crystal, symmetry, functional, remark, result, measured
Y3Mn4Fe4ScO16, "P1, No. 1", r2SCAN meta-GGA, -, "maximum local moment m_max 3.84 Bohr magnetons; saturation magnetization 0.00 T; lowest energy among non-FM spin configurations, referenced to FM -212 meV per magnetic atom", -
kusachiite (copper bismuth oxide), -, r²SCAN+U+rVV10, -, "maximum local moment m_max 0.65 Bohr magnetons; saturation magnetization 0.00 T; lowest energy among non-FM spin configurations, referenced to FM -8 meV per magnetic atom", "ordered moment = 0.93 μB (for Cu, 1.5 K, neutron powder diffraction)"
intermetallic TbZr2Co9, "R-3m, No. 166", r2SCAN meta-GGA, 4f moments left out, "maximum local moment m_max 1.78 Bohr magnetons; saturation magnetization 0.81 T; absolute value of the spin polarization at EF 51 %; lowest energy among non-FM spin configurations, referenced to FM 53 meV per magnetic atom", -
Ti4SiB6, "Cmmm, No. 65", r2SCAN meta-GGA, the magnetic order is undecided, "maximum local moment m_max 0.15 Bohr magnetons; saturation magnetization 0.06 T; absolute value of the spin polarization at EF 10 %; lowest energy among non-FM spin configurations, referenced to FM 0.0 meV per magnetic atom", -
Ag8MnIn7Te12Se3I, "P1, No. 1", r²SCAN+rVV10, -, "maximum local moment m_max 4.24 Bohr magnetons; lowest energy among non-FM spin configurations, referenced to FM -4 meV per magnetic atom", -
scandium zirconium nitride (ScZr2N2), "R-3m, No. 166", r²SCAN+rVV10, the magnetic order is undecided, maximum local moment m_max 0.06 Bohr magnetons; saturation magnetization 0.08 T; absolute value of the spin polarization at EF 34 %, -
nickel chromium niobium oxide (Ni8CrNb15O48), "P1, No. 1", r²SCANh, the magnetic order is undecided, "maximum local moment m_max 1.70 Bohr magnetons; saturation magnetization 0.04 T; lowest energy among non-FM spin configurations, referenced to FM -1 meV per magnetic atom", -
Y2FeSbO7, Imma, r²SCAN+U, -, "maximum local moment m_max 4.02 Bohr magnetons; saturation magnetization 0.00 T; lowest energy among non-FM spin configurations, referenced to FM -59 meV per magnetic atom", -
intermetallic Sc2Rh, "I4/mmm, No. 139", r2SCAN meta-GGA, -, "maximum local moment m_max 0.25 Bohr magnetons; saturation magnetization 0.22 T; absolute value of the spin polarization at EF 59 %; lowest energy among non-FM spin configurations, referenced to FM 18 meV per magnetic atom", -
silver chromium tin telluride (Ag4CrSn3Te8), "R-3m, No. 166", r2SCAN meta-GGA, the magnetic order is undecided, "maximum local moment m_max 3.54 Bohr magnetons; absolute value of the spin polarization at EF 23 %; lowest energy among non-FM spin configurations, referenced to FM 4 meV per magnetic atom", -
barium chromium titanium oxide (Ba2Cr2Ti4O13), "C2/m, No. 12", HSE06 hybrid DFT, -, "maximum local moment m_max 2.39 Bohr magnetons; saturation magnetization 0.00 T; lowest energy among non-FM spin configurations, referenced to FM -7 meV per magnetic atom", -
lanthanum tin carbide (La6Sn2C), "Fm-3m, No. 225", r2SCAN meta-GGA, -, maximum local moment m_max 0.09 Bohr magnetons; saturation magnetization 0.00 T; absolute value of the spin polarization at EF 0.00 %, -
ruthenium silicide (RuSi64), "P-43m, No. 215", r2SCAN meta-GGA, -, "maximum local moment m_max 0.92 Bohr magnetons; saturation magnetization 0.00 T; lowest energy among non-FM spin configurations, referenced to FM -11 meV per magnetic atom", -
Mg7MnScGa8Al7O32, "P1, No. 1", r2SCAN meta-GGA, the magnetic order is undecided, maximum local moment m_max 3.94 Bohr magnetons, -
intermetallic LiV3Cu3, "Cmmm, No. 65", r2SCAN meta-GGA, -, "maximum local moment m_max 1.42 Bohr magnetons; saturation magnetization 0.00 T; absolute value of the spin polarization at EF 0.00 %; lowest energy among non-FM spin configurations, referenced to FM -54 meV per magnetic atom", -
ordered Hf0.5Ti0.5Pd, "I4/mmm, No. 139", r2SCAN meta-GGA, -, "maximum local moment m_max 0.87 Bohr magnetons; saturation magnetization 0.00 T; absolute value of the spin polarization at EF 0.00 %; lowest energy among non-FM spin configurations, referenced to FM -8 meV per magnetic atom", -
manganese rhenium oxide (MnReO5), "C2/c, No. 15", r2SCAN meta-GGA, -, "maximum local moment m_max 2.93 Bohr magnetons; saturation magnetization 0.00 T; lowest energy among non-FM spin configurations, referenced to FM -60 meV per magnetic atom", -
Zr3Mn2Ge3, Cmcm, r2SCAN meta-GGA, -, "maximum local moment m_max 3.33 Bohr magnetons; saturation magnetization 0.00 T; absolute value of the spin polarization at EF 0.00 %; lowest energy among non-FM spin configurations, referenced to FM -60 meV per magnetic atom", -
V4O5, I4/m, HSE06 hybrid DFT, -, "maximum local moment m_max 1.77 Bohr magnetons; saturation magnetization 0.00 T; lowest energy among non-FM spin configurations, referenced to FM -259 meV per magnetic atom", -
intermetallic Sr19CuIn12, "Pm, No. 6", r2SCAN meta-GGA, the magnetic order is undecided, "maximum local moment m_max 0.24 Bohr magnetons; saturation magnetization 0.00 T; absolute value of the spin polarization at EF 39 %; lowest energy among non-FM spin configurations, referenced to FM 3 meV per magnetic atom", -
manganese gallium oxide (Mn2GaO6), "P4_2/mnm, No. 136", r2SCAN meta-GGA, -, "maximum local moment m_max 2.27 Bohr magnetons; saturation magnetization 0.00 T; absolute value of the spin polarization at EF 0.00 %; lowest energy among non-FM spin configurations, referenced to FM -10 meV per magnetic atom", -
yttrium titanium iridium oxide (Y7TiIr16O48), "P31m, No. 157", r2SCAN meta-GGA, the magnetic order is undecided, "maximum local moment m_max 0.64 Bohr magnetons; saturation magnetization 0.00 T; absolute value of the spin polarization at EF 0.00 %; lowest energy among non-FM spin configurations, referenced to FM -4 meV per magnetic atom", -
Ca3La2Sb3O14, C2/m, r2SCAN meta-GGA, the magnetic order is undecided, "maximum local moment m_max 0.20 Bohr magnetons; saturation magnetization 0.04 T; absolute value of the spin polarization at EF 96 %; lowest energy among non-FM spin configurations, referenced to FM 1 meV per magnetic atom", -
terbium manganese bromide (Tb7MnBr12), "R-3, No. 148", r²SCAN+rVV10, 4f moments left out, "maximum local moment m_max 2.85 Bohr magnetons; saturation magnetization 0.00 T; lowest energy among non-FM spin configurations, referenced to FM -7 meV per magnetic atom", -
Ba2EuZn2, Cmcm, r2SCAN meta-GGA, -, "maximum local moment m_max 6.92 Bohr magnetons; saturation magnetization 0.00 T; absolute value of the spin polarization at EF 0.00 %; lowest energy among non-FM spin configurations, referenced to FM -16 meV per magnetic atom", -
nickel manganese oxide (NiMnO2), "R-3m, No. 166", r2SCAN meta-GGA, -, "maximum local moment m_max 4.09 Bohr magnetons; saturation magnetization 0.00 T; lowest energy among non-FM spin configurations, referenced to FM -153 meV per magnetic atom", -
Ti8Ir4PtAu3Zn2, "Amm2, No. 38", r2SCAN meta-GGA, the magnetic order is undecided, "maximum local moment m_max 0.72 Bohr magnetons; saturation magnetization 0.00 T; absolute value of the spin polarization at EF 0.00 %; lowest energy among non-FM spin configurations, referenced to FM -2 meV per magnetic atom", -
Cd2CoTeO6, "P2_1/c, No. 14", r²SCAN+U, -, "maximum local moment m_max 2.62 Bohr magnetons; saturation magnetization 0.00 T; lowest energy among non-FM spin configurations, referenced to FM -4 meV per magnetic atom", -
monoclinic nickel tungstate, -, r2SCAN meta-GGA, -, "maximum local moment m_max 1.63 Bohr magnetons; saturation magnetization 0.00 T; lowest energy among non-FM spin configurations, referenced to FM -16 meV per magnetic atom", "ordered moment = 2.25 μB (single crystal, for Ni, single-crystal neutron diffraction)"
manganese molybdenum sulfide (MnMo17S36), "Amm2, No. 38", r²SCAN+rVV10, the magnetic order is undecided, "maximum local moment m_max 1.89 Bohr magnetons; saturation magnetization 0.01 T; lowest energy among non-FM spin configurations, referenced to FM 0.0 meV per magnetic atom", -
CoTe, P4/nmm, r²SCAN+rVV10, -, "maximum local moment m_max 1.57 Bohr magnetons; saturation magnetization 0.00 T; absolute value of the spin polarization at EF 0.00 %; lowest energy among non-FM spin configurations, referenced to FM -23 meV per magnetic atom", -
Sc6Ni16Si7, Fm-3m, r2SCAN meta-GGA, the magnetic order is undecided, "maximum local moment m_max 0.04 Bohr magnetons; saturation magnetization 0.03 T; absolute value of the spin polarization at EF 3 %; lowest energy among non-FM spin configurations, referenced to FM 3 meV per magnetic atom", -